Calculated properties

r2SCAN run on InRh4Hf3 (R-3m), neutral In vacancy (V_In), 32-atom cell, from the pure elements finished: E_form = 2.13 eV
r2SCAN run on (100) Zn2Pt2Ba surface (I4/mmm), 4.3 Å film finished: surface energy = 0.95 J m⁻²
PBEsol run on Pd2SrSiAs (I4mm), neutral As vacancy (V_As), 25-atom cell finished: near-Fermi-level density of states (DOS, window half-width ≈ 0.4 eV) = 0.492 states/eV per atom
r2SCAN run on LaCsTe2 (R3m), Bi substitutional on Te (Bi_Te) (site 1 of 2), 1 in 14 finished: substitution energy = 2.80 eV
PBEsol run on Hf3RhCo2 (P4/mmm) finished: volume = 15.7 Å³/atom
PET-OMAD-S (machine-learned potential) run on Pt4Te3Se5 (Pm) finished: volume = 21.6 Å³/atom
r2SCAN run on Cu5Ag2 (I4/mmm) finished: formation enthalpy = 0.06 eV/atom
r2SCAN run on Ni2PdCo3 (P-6m2), neutral Co vacancy (V_Co) (next to 6 Co, 3 Ni and 3 Pd), 54-atom cell, from the pure elements finished: E_form = 1.56 eV
MACE-MPA-0 (machine-learned potential) run on Ga3PtSc2YGe2 (Amm2), neutral H interstitial (H_i), 36-atom cell, from the pure elements finished: E_form = 0.50 eV
optB88-vdW run on Sn5La8P (I-4) finished: near-Fermi-level density of states (DOS, window half-width ≈ 0.4 eV) = 0.764 states/eV per atom
PBEsol run on Cd4O2TeSe (I-4) finished: transverse sound velocity vt of the polycrystalline aggregate = 1.478 km s⁻¹, Debye temperature ΘD from the average sound velocity = 176.9 K
r2SCAN run on (100) HfLa4As5 surface (I4), 18.8 Å film finished: surface energy = 0.94 J m⁻²
TM run on α-diplatinum silicide finished: near-Fermi-level density of states (DOS, window half-width ≈ 0.4 eV) = 0.278 states/eV per atom
r²SCAN+SOC run on (101) MoV8 surface (I4/mmm), 11.3 Å film finished: WF = 3.88 eV
PBEsol run on AgAl3In2Se8 (P-4) finished: volume = 25.6 Å³/atom
HSE06 run on TaLaGe, film with its surfaces parallel to the (100) planes, about 8 Å thick (on the ordered crystal's own axes), with Y for the outermost La (remark: doubtful: this k-mesh is coarse for a metal) finished: WF = 3.84 eV
CAM-B3LYP run on wurtzite indium(III) arsenide, Lu substitutional on In (Lu_In), 1 in 18 finished: calculated largest energy gap near the Fermi level = 2.700 eV, calculated electronic gap between occupied and empty levels = 2.700 eV [measured: InAs (wurtzite, P63mc): band gap 0.48 eV (nanostructure, 10 K, polarized photocurrent spectroscopy)]
HSE06 run on Be4CdZn3Te8 (P3m1), neutral Te vacancy (site 6 of 8), 48-atom cell, from the pure elements (remark: doubtful: it includes the strain energy of another functional's geometry) finished: E_form = 1.44 eV
r2SCAN run on (10-10) TiAlSiN surface (P63mc), 12.3 Å film (remark: doubtful: the cells may differ in a second way, such as a distortion that only some of them made, so their differences needn't come from the stated change) finished: mean nearest-neighbour (NN) spacing = 2.077 Å, shortest interatomic distance = 1.752 Å
PBEsol run on Ru2ErSi2 (I4/mmm) finished: net spin moment = 0.54 μB/atom
PBEsol run on Ba3SrSe3Te (Immm) finished: reciprocal of the direction-averaged inverse hole effective mass = 0.406 m₀, Hill-averaged shear modulus GH = 22.46 GPa, VRH-averaged elastic modulus E = 56.46 GPa, maximum zone-centre phonon frequency ω_max of the modelled cell = 142.6 cm^-1, alloy formation enthalpy from the I4/mmm parent compounds Ba4Se3Te and Sr4Se3Te = 10.31 meV/atom, ν (Hill average) = 0.257
rev-vdW-DF2 run on (100) iron platinum surface (C2/m), 17.3 Å film finished: near-Fermi-level density of states (DOS, window half-width ≈ 0.2 eV) = 0.854 states/eV per atom, spin polarization near EF = -47.23 %, largest local magnetic moment (spin contribution) = 2.946 μ_B
optB88-vdW run on GaPd5P (P4/mmm), In substitutional on Ga (In_Ga), 1 in 4 (remark: doubtful: it includes the strain energy of another functional's geometry) finished: substitution energy = 0.06 eV
rVV10 run on InSb3S6 (P21/m), sheet, 1 layer finished: conduction-band effective mass = 0.40 m₀
HSE12s run on MoTiW2S8 (P3m1), vanadium substitutional on Mo, 1 in 4 finished: near-Fermi-level density of states (DOS, window half-width ≈ 0.4 eV) = 0.120 states/eV per atom
rev-vdW-DF2 run on (001) GaInZn surface (C2/m), 11.9 Å film (remark: doubtful) finished: near-Fermi-level density of states (DOS, window half-width ≈ 0.2 eV) = 0.365 states/eV per atom
CHGNet 0.3.0 (machine-learned potential) run on Fe4Mo (P-1) finished: bulk modulus B = 160 GPa
vdW-DF3-opt1 run on Ag4Pd3 (Immm) finished: near-Fermi-level density of states (DOS, window half-width ≈ 0.2 eV) = 0.364 states/eV per atom
HSE06 run on (110) CrMoNbTa surface (F-43m), 6.6 Å film (remark: doubtful: it includes the strain energy of another functional's geometry) finished: surface energy = 2.09 J m⁻²
PBEsol run on Au4PdIr3La8 (R-3m), neutral Ir vacancy (V_Ir), 32-atom cell, from the pure elements finished: E_form = 1.42 eV
r2SCAN run on MgTiGa2 (P4/mmm), Cd substituting for Mg, 1 in 8 finished: near-Fermi-level density of states (DOS, window half-width ≈ 0.4 eV) = 0.379 states/eV per atom
HSE06 run on RhNb2S6, neutral S vacancy (V_S) (site 1 of 3) in a sheet, 45-atom cell, from the pure elements (remark: doubtful: it includes the strain energy of another functional's geometry) finished: E_form = 1.54 eV